compound	symmetry	system	lab value	functional	remark	result
Co$_{3}$PdPt$_{2}$	P3m1	-	-	DFT-r2SCAN	-	net moment 1.12 μB per atom
In$_{3}$GaP$_{4}$	R3m	+2% uniaxial strain along [0001], other dimensions held	-	PET-OMat-S (machine-learned potential)	-	energy relative to the unstrained cell 3.856 meV/atom; uniaxial stress, positive in tension 2.428 GPa
Mn$_{2}$NiP$_{2}$O$_{8}$	P2$_{1}$/c	-	-	PBE+U	-	energy of formation -2.39 eV per atom
LuYIr6B4	P6/mmm	-	-	DFT-PBE	-	calculated band gap 0.00 eV
Mn$_{6}$IrNiN$_{2}$	P4/mmm	-	-	DFT-PBE	-	calculated band gap 0.00 eV
AlCu	P3m1	-	-	DFT-PBE	-	resistivity times mean free path, ρλ (along c) 15.03 10⁻¹⁶ Ω m²
V$_{2}$Se$_{5}$	Cmmm	-	-	DFT-PBE	-	net moment 0.13 μB per atom
CaMnSSe	Cm	-1.6% uniaxial strain along [100]	-	DFT-PBE	-	largest spin moment on one atom 4.645 μB
TiMoGe	P$\bar{6}$2m	-	-	PET-OMat-S (machine-learned potential)	without LO-TO splitting	top optical phonon 301 cm⁻¹
Cs2SnPbCl3Br3	Pm	at 3 GPa	-	PBE+D3(BJ)	-	mean electron mass 0.20 electron masses
In$_{2}$TeSe	-	sheet, -3% biaxial strain in its plane	-	DFT-PBEsol	-	mean distance to the nearest neighbour 2.710 Å; height between the outermost atoms 5.573 Å; shortest distance from Te to its first shell of neighbours 2.783 Å; longest distance from Te to its first shell of neighbours 2.783 Å
Ti$_{3}$W$_{9}$Al$_{4}$	C2	-0.8% biaxial strain in the (001) plane	-	DFT-PBE	-	lattice constant a 7.027 Å; lattice constant b 7.047 Å; lattice constant c 10.03 Å; density 12.74 g/cm³; mean distance to the nearest neighbour 2.555 Å; shortest distance from Ti to its first shell of neighbours 2.476 Å
BaSnPb2O6	P4/mmm	-	-	DFT-PBEsol	-	volume 15.4 Å³ per atom
TiO$_{2}$	P6$_{2}$22	+2% biaxial strain in the (10-10) plane	unstrained TiO2 (anatase, I41/amd): refractive index = 2.55 (in air); unstrained TiO2 (rutile, P42/mnm): electronic permittivity = 7.37 (weighted mean over directions)	DFT-PBE	-	mean electronic relative permittivity 3.675; long-wavelength refractive index (mean over directions) 1.917
BP	P63/mmc	+1% uniaxial strain along [1-100], other dimensions held	unstrained BP (F-43m): band gap = 2.0 eV (300 K)	DFT-r2SCAN	doubtful: so small a gap may close between the k-points	calculated band gap 0.07 eV
Sr$_{2}$Mn$_{2}$O$_{5}$	Pbam	-1.5% biaxial strain in the (010) plane	unstrained Sr2Mn2O5 (Pbam): ordered moment = 3.44 μB (for Mn, 20 K, neutron powder diffraction)	PBE+U	not the ground state	largest spin moment on one atom 3.796 μB
Sc$_{3}$CdB	Pm$\bar{3}$m	at 6 GPa	-	PET-OMat-S (machine-learned potential)	-	volume 19.4 Å³ per atom
Cd$_{3}$HgS$_{4}$	P3m1	+2% uniaxial strain along [11-20], other dimensions held	-	DFT-r2SCAN	-	mean electron mass 0.11 electron masses
Ge$_{3}$Si$_{3}$N$_{8}$	Pm	-3% biaxial strain in the (001) plane	-	HSE06@PBE	-	calculated smallest direct gap 4.683 eV
FeCl2	C2/m	on the lattice of MnCl2	unstrained FeCl2 (R-3m): saturation moment per atom = 1.467 μB (single crystal, in a saturating field, 4.2 K, saturation magnetisation above the metamagnetic transition)	DFT-r2SCAN	-	net moment 0.00 μB per atom
Sn5Ge11	Pmm2	-1.5% biaxial strain in the (010) plane	-	DFT-PBEsol	-	density of states within about 0.4 eV of the Fermi level 0.069 states/eV per atom; energy relative to the unstrained cell 4.365 meV/atom; mean in-plane stress, positive in tension -1.786 GPa
TiSiO4	F-43m	started as I-4	-	SevenNet-0 (machine-learned potential)	-	energy of formation -2.96 eV per atom
NbWMo$_{2}$	Pm	-1% biaxial strain in the (001) plane	-	DFT-PBEsol	-	longest distance from Mo to its first shell of neighbours 2.787 Å; strain normal to the (001) plane 1.052 %
W3MoS8	P-6m2	+2.4% biaxial strain in the (0001) plane	Mo0.25W0.75S2 (alloy, P63/mmc): band gap = 2.27 eV (1 layer, 300 K, scanning tunnelling spectroscopy)	PBE+D3(BJ)	-	calculated band gap 0.49 eV
Nb$_{3}$WO$_{8}$	Cmmm	-	-	optB86b-vdW	-	density of states within about 0.4 eV of the Fermi level 0.468 states/eV per atom
InP	Pa$\bar{3}$	-	-	GFN1-xTB (tight binding)	-	lowest optical phonon at the zone centre (negative if imaginary) 29.61 cm⁻¹
Ti$_{2}$VCN$_{2}$	P$\bar{3}$m1	+1.6% uniaxial strain along [0001]	-	DFT-PBEsol	doubtful	density of states within about 0.2 eV of the Fermi level 0.485 states/eV per atom
BaPbSn2O6	P4/mmm	-	-	WC	-	energy of formation -1.93 eV per atom
WAsO5	Pnma	-	-	PET-MAD-S 1.6 (machine-learned potential)	-	volume 15.1 Å³ per atom
HfTa$_{2}$W$_{4}$N$_{7}$	C2/m	-	-	SevenNet-0 (machine-learned potential)	-	shear modulus (Hill average) 80.20 GPa; Young's modulus (Hill average) 220.6 GPa; Poisson's ratio (Hill average) 0.376; longitudinal speed of sound in a polycrystal 5.130 km/s; transverse speed of sound in a polycrystal 2.290 km/s; elastic Debye temperature 349.6 K
RuNi$_{3}$Si$_{4}$	R3	-	-	r²SCAN+rVV10	-	volume 11.5 Å³ per atom
CuNi$_{7}$	Fm$\bar{3}$m	-	-	WC	-	density of states within about 0.2 eV of the Fermi level 1.431 states/eV per atom; spin polarisation near the Fermi level -74.06 %; largest spin moment on one atom 0.623 μB